{"formula": "H3F2", "sg": "P1", "xc": "r²SCAN+D3(BJ)", "remark": "without LO-TO splitting", "highest zone-center phonon frequency [cm-1]": 4389}
{"formula": "2H-NbSe2", "case": "(0001) biaxial strain, ε = +3%", "xc": "GFN1-xTB (tight binding)", "remark": "without LO-TO splitting", "highest zone-center phonon frequency [cm-1]": 245}
{"formula": "La2Rh6BC", "sg": "Fm-3m", "xc": "DFT (PBEsol)", "remark": "without LO-TO splitting", "highest zone-center phonon frequency [cm-1]": 592}
{"formula": "L12 TiRh3", "case": "uniaxial strain ε = -3% along [111]", "xc": "hybrid DFT (HSE06)", "remark": "without LO-TO splitting", "highest zone-center phonon frequency [cm-1]": 261}
{"formula": "Li6PO5F", "sg": "F-43m", "xc": "SevenNet-l3i5 (machine-learned potential)", "remark": "without LO-TO splitting", "highest zone-center phonon frequency [cm-1]": 997}
{"formula": "Mg2Si", "sg": "Fm-3m", "case": "+2.4% axial strain along [001] at fixed cross-section", "xc": "DFT (PBEsol)", "remark": "without LO-TO splitting", "highest zone-center phonon frequency [cm-1]": 270, "observed": "unstrained Mg2Si (Fm-3m): highest zone-centre phonon = 266.9 cm⁻¹ (300 K, infrared-active TO mode)"}
{"formula": "TaNbAsP", "sg": "Pc", "case": "(010) in-plane biaxial strain of +1.5%, no out-of-plane cell relaxation", "xc": "DFT (r2SCAN)", "remark": "without LO-TO splitting", "highest zone-center phonon frequency [cm-1]": 359}
{"formula": "SnHg3SeTe3", "sg": "R3m", "xc": "PET-OMAD-S (machine-learned potential)", "remark": "without LO-TO splitting", "highest zone-center phonon frequency [cm-1]": 140}
{"formula": "SbSO3F", "sg": "P2_1/m", "xc": "DFT (r2SCAN)", "remark": "without LO-TO splitting", "highest zone-center phonon frequency [cm-1]": 977}
{"formula": "KRbAg2O4", "sg": "Amm2", "case": "at a pressure of 7.5 GPa", "xc": "DFT (PBEsol)", "remark": "without LO-TO splitting", "highest zone-center phonon frequency [cm-1]": 623}
{"formula": "LiGe2H3O5", "sg": "P1", "xc": "DFT (r2SCAN)", "remark": "without LO-TO splitting", "highest zone-center phonon frequency [cm-1]": 3691}
{"formula": "Cs2RbZn3H9", "sg": "R-3m", "xc": "DFT (PBEsol)", "remark": "without LO-TO splitting", "highest zone-center phonon frequency [cm-1]": 1255}
{"formula": "KCoO2", "sg": "P4/nmm", "case": "(001) biaxial strain, ε = -2%", "xc": "B3LYP", "remark": "not the ground state; without LO-TO splitting", "highest zone-center phonon frequency [cm-1]": 781}
{"formula": "Pt3Ni2Au", "sg": "P4/mmm", "case": "at 7.5 GPa", "xc": "EAM (force field)", "remark": "without LO-TO splitting", "highest zone-center phonon frequency [cm-1]": 247}
{"formula": "K2HfTeO6", "sg": "Fm-3m", "xc": "DFT (r2SCAN)", "remark": "without LO-TO splitting", "highest zone-center phonon frequency [cm-1]": 849}
{"formula": "GeSb2S2Te2", "sg": "R3m", "case": "[11-20], [0001] shear strain component = +3.6%", "xc": "DFT-LDA", "remark": "without LO-TO splitting", "highest zone-center phonon frequency [cm-1]": 247}
{"formula": "SrCaSn2O6", "sg": "Pmc21", "xc": "DFT (r2SCAN)", "remark": "without LO-TO splitting", "highest zone-center phonon frequency [cm-1]": 739}
{"formula": "chalcostibite CuSbS2", "case": "uniaxial strain ε = -0.8% along [010]", "xc": "DFT (PBEsol)", "remark": "without LO-TO splitting", "highest zone-center phonon frequency [cm-1]": 345, "observed": "CuSbS2 (orthorhombic chalcostibite, Pnma): highest zone-centre phonon = 332 cm⁻¹ (film, Raman spectroscopy)"}
{"formula": "MgZrAuAg", "sg": "F-43m", "xc": "PBEsol+SOC", "remark": "without LO-TO splitting", "highest zone-center phonon frequency [cm-1]": 242}
{"formula": "HgO", "sg": "P3_221", "case": "(11-20) in-plane biaxial strain of +4.5%, no out-of-plane cell relaxation", "xc": "r²SCAN+D3(BJ)", "remark": "without LO-TO splitting", "highest zone-center phonon frequency [cm-1]": 616}
{"formula": "WPd4", "sg": "R-3m", "xc": "DFT (PBEsol)", "remark": "without LO-TO splitting", "highest zone-center phonon frequency [cm-1]": 223}
{"formula": "Sr2Sc2O5", "sg": "C2/m", "xc": "SevenNet-0 (machine-learned potential)", "remark": "without LO-TO splitting", "highest zone-center phonon frequency [cm-1]": 587}
{"formula": "CaF2-type PtAl2", "case": "uniaxial strain ε = -1.2% along [001]", "xc": "PET-OMAD-S (machine-learned potential)", "remark": "without LO-TO splitting", "highest zone-center phonon frequency [cm-1]": 306}
{"formula": "TiPb2O6", "sg": "P-31m", "xc": "DFT (r2SCAN)", "remark": "without LO-TO splitting", "highest zone-center phonon frequency [cm-1]": 660}
{"formula": "Cs3OI", "sg": "Pm-3m", "xc": "DFT-LDA", "remark": "without LO-TO splitting", "highest zone-center phonon frequency [cm-1]": 82}
{"formula": "Y2AlInCl8", "sg": "P-1", "xc": "r²SCAN+rVV10", "remark": "without LO-TO splitting", "highest zone-center phonon frequency [cm-1]": 267}
{"formula": "Fr2NaAlF6", "sg": "Fm-3m", "xc": "LDA+SOC", "remark": "without LO-TO splitting", "highest zone-center phonon frequency [cm-1]": 535}
{"formula": "SrCa3Te2S2", "sg": "Cmmm", "case": "(001) biaxial strain, ε = +0.75%", "xc": "DFT (r2SCAN)", "remark": "without LO-TO splitting", "highest zone-center phonon frequency [cm-1]": 260}
{"formula": "GeSi3C6", "sg": "Cm", "case": "at a pressure of 15 GPa", "xc": "DFT (r2SCAN)", "remark": "without LO-TO splitting", "highest zone-center phonon frequency [cm-1]": 1125}
{"formula": "YPt2Pd", "sg": "P4/mmm", "xc": "DFT (r2SCAN)", "remark": "without LO-TO splitting", "highest zone-center phonon frequency [cm-1]": 192}
{"formula": "TiCu2Al", "sg": "Fm-3m", "xc": "vdW-DF2", "remark": "without LO-TO splitting", "highest zone-center phonon frequency [cm-1]": 247}
{"formula": "Pt2CuIn", "sg": "Fm-3m", "xc": "BEEF-vdW", "remark": "without LO-TO splitting", "highest zone-center phonon frequency [cm-1]": 167}